Computed values

Crystal	Space group	Case	Method	Calculated min. direct gap [eV]	experiment
Sn₂Ge₂Se₃Te	Pm, No. 6	uniaxial strain ε = +4.5% along [010]	DD-RSH-CAM	0.935	-
PbSn₂SiO₈	C2/m, No. 12	-	DFT-HSE06	2.017	-
MgCaC₄	Cmmm, No. 65	-	DFT-HSE06	3.780	-
Zr₂N₂Se	P6₃/mmc, No. 194	+1% biaxial strain in (0001), no Poisson relaxation	v2-sregTM	1.593	-
ScIn2GaO6	P-6m2	-	CAM-B3LYP	6.813	-
ZnV2O6	C2	+1.5% biaxial strain in the (100) plane	optB86b-vdW	2.574	unstrained ZnV2O6 (C2/m): smallest direct gap = 2.6 eV (powder, diffuse reflectance)
Ga₅In₃As₈	R3m, No. 160	-	PBE0-1/3+SOC	1.544	-
Hg₅BeSe₄Te₂	P3m1, No. 156	-	HISS	0.195	-